Calculated properties

Task: estimate the LDA result for GeSc4Se7 [P-3m1].
Answer: volume 22.2 Å³/atom

Q: What does GGA-PBEsol give for ZnLuAlSe₄ [I-4]?
A: The volume is 26.4 Å³/atom.

Q: What does PET-OMat-S (machine-learned potential) give for PtLi₈ [I4/mmm]?
A: The volume is 17.0 Å³/atom.

Task: estimate the EAM (force field) result for Ti₃Co₁₃ [P-6m2].
Answer: volume 12.2 Å³/atom

Q: What does GGA-PBEsol give for Ni₂PtAl₅ [Imm2]?
A: The volume is 13.3 Å³/atom.

Task: estimate the HSE result for Co₃GaC [Pm-3m].
Answer: volume 9.9 Å³/atom

Q: What does GGA-PBEsol give for Hf₄CN [I4₁md]?
A: The volume is 15.5 Å³/atom.

Q: What does AM05 give for KLaIn2Cl6 [R3]?
A: The volume is 35.8 Å³/atom.

Task: estimate the HSE result for HoIn₂O₄Cl [P4/mmm].
Answer: volume 16.2 Å³/atom

Q: What does rev-vdW-DF2 give for Ge2PtSe2Te2 [C2/m]?
A: The volume is 25.2 Å³/atom.

Q: What does SevenNet-l3i5 (machine-learned potential) give for BaCu2Al [R-3m]?
A: The volume is 23.6 Å³/atom.

Task: estimate the LDA result for Nb4CrMoB4 [P4/m].
Answer: volume 11.4 Å³/atom

Q: What does GFN1-xTB (tight binding) give for 3R-niobium(IV) sulfide (at 1 GPa) (remark: doubtful: it relaxed to a cell whose proportions differ from the given one's by over 8%)?
A: The volume is 15.6 Å³/atom.

Q: What does r²SCAN give for HfZrMo2N4 [R3m]?
A: The volume is 11.0 Å³/atom.

Q: What does GGA-PBEsol give for In5AlN4P2 [R3]?
A: The volume is 17.4 Å³/atom.

Task: estimate the GGA-PBEsol result for NbNi₅ [C2/m].
Answer: volume 11.4 Å³/atom

Q: What does r2SCAN+rVV10 give for W₃S₂Se₄ [P3m1] (+1% uniaxial strain along [11-20])?
A: The volume is 20.5 Å³/atom.

When LaGa2 (P6/mmm) is measured, the volume is 23.79 Å³/atom (diffraction).
Q: What does GGA-PBEsol give for LaGa2 [P6/mmm]?
A: The volume is 23.3 Å³/atom.

Q: What does GGA-PBEsol give for Mg₂Co₂Ga₃ [C2/m] (+2% biaxial strain in the (001) plane)?
A: The volume is 15.6 Å³/atom.

Task: estimate the r²SCAN result for Hg₂Sn₂P₃Sb [C2].
Answer: volume 27.6 Å³/atom

Task: estimate the PET-OMat-S (machine-learned potential) result for RbCaSbCl₆ [P312].
Answer: volume 35.4 Å³/atom

Experiment gives C6H4Br2O2Se (Pc) at ambient pressure a volume of 13.96 Å³/atom (120 K, diffraction).
Q: What does CHGNet 0.3.0+D3(BJ) (machine-learned potential) give for C6H4Br2O2Se [Pc] (at 2 GPa)?
A: The volume is 11.8 Å³/atom.

Task: estimate the SOGGA result for BaSrAu3 [Amm2] (at 6 GPa).
Answer: volume 24.6 Å³/atom

Q: What does PET-OMat-S (machine-learned potential) give for Y₄HfZr₃O₁₄ [R-3m] (+1.5% biaxial strain in the (0001) plane)?
A: The volume is 13.6 Å³/atom.

Q: What does HSE give for Li₇Nb₁₂S₂₄ [P-1]?
A: The volume is 17.6 Å³/atom.

Task: estimate the r²SCAN result for Be₂Cd₃S₄Te [R3m].
Answer: volume 22.7 Å³/atom

Task: estimate the r²SCAN result for Cd₂AlNS₂ [Cmc2₁].
Answer: volume 19.2 Å³/atom

Task: estimate the PET-OMat-S (machine-learned potential) result for ordered Ta₁.₅Nb₀.₅O₅ [Cm].
Answer: volume 14.2 Å³/atom

Q: What does GGA-PBEsol give for Pb3WO6 [Fm-3m]?
A: The volume is 15.7 Å³/atom.

Q: What does PET-OMat-S (machine-learned potential) give for Ta₇V [Pmmm]?
A: The volume is 17.7 Å³/atom.

Q: What does r²SCAN give for ZrTiNbSb [I4/mmm]?
A: The volume is 19.7 Å³/atom.

Task: estimate the MACE-MPA-0 (machine-learned potential) result for V₅Se₄ [I4/m].
Answer: volume 16.0 Å³/atom